Computed values

Task: estimate the DFT-r2SCAN result for the (010) surface of InSb3Se6 (space group P21/m) (6.1 Å thin film).
Answer: VBM depth below vacuum 4.78 eV

Task: estimate the r2SCAN+D3(BJ) result for Pt5S5Se4Te (space group P3m1).
Answer: a-axis length 3.669 Å and c lattice constant 25.79 Å

Task: estimate the DFT-r2SCAN result for a neutral S vacancy (next to 1 Ga and 3 In) in In5GaS8 (space group I-4) (28-atom cell).
Answer: mean density of states in a window of roughly ±0.4 eV centred on EF 0.162 states/eV per atom

Q: What does r2SCAN+D3(BJ) give for the (10-10) surface of Pd5Zn (space group P-62m) (4.1 Å film)?
A: The workfunction is 4.49 eV.

Task: estimate the DFT-r2SCAN result for neutral antisite magnesium on the indium sublattice in Mg2VIn3S8 (space group R-3m) (28-site supercell).
Answer: mean density of states in a window of roughly ±0.4 eV centred on EF 0.173 states/eV per atom, spin polarization around the Fermi energy 89.08 %, total spin magnetic moment of the cell 3 μB and maximum spin magnetic moment on a single atom 1.554 μB

Task: estimate the rVV10 result for Sb substituting for P in TiP2O6F2 (space group P-3) (1 in 6).
Answer: substitution energy E_sub 4.44 eV

Q: What does MACE-MPA-0 (machine-learned potential) give for the (110) surface of Co4ZnAl5 (space group P4/mmm) (4.0 Å thin film)?
A: The γ_surf is 1.83 J/m².

Task: estimate the DFT-HSE06 result for a neutral In vacancy in InPO4 (space group I41/amd) (36-atom cell).
Answer: computed largest gap near EF 3.032 eV, computed gap between the highest occupied and lowest unoccupied levels 0.000 eV, total spin magnetic moment of the cell 3 μB and maximum spin magnetic moment on a single atom 0.414 μB
Experimentally, undoped InPO4 (orthorhombic, Cmcm) has a band gap of 4.5 eV.

Task: estimate the DFT-HSE06 result for a thin (010)-oriented layer of FeCo2B (about 10 Å thick, with nickel in place of the outermost cobalt).
Answer: mean density of states in a window of roughly ±0.2 eV centred on EF 0.187 states/eV per atom, spin polarization around the Fermi energy 24.83 % and maximum spin magnetic moment on a single atom 3.146 μB

Task: estimate the DD-r2SCANH result for neutral antisite bismuth on the lanthanum sublattice in Rb2LaBiSe4 (space group P2/m) (32-site supercell).
Answer: computed largest gap near EF 2.716 eV and computed gap between the highest occupied and lowest unoccupied levels 2.716 eV

Q: What does r2SCAN+D4 give for AgNCO (space group Cmcm)?
A: The computed largest gap near EF is 2.542 eV and the computed gap between the highest occupied and lowest unoccupied levels is 2.542 eV.
As measured, it has an optical gap of 4.0 eV (optical).

Q: What does DFT-HSE06 give for neutral antisite zirconium on the aluminum sublattice in ZrGa2Al (space group I-4m2) (36-site supercell)?
A: The mean density of states in a window of roughly ±0.4 eV centred on EF is 0.267 states/eV per atom.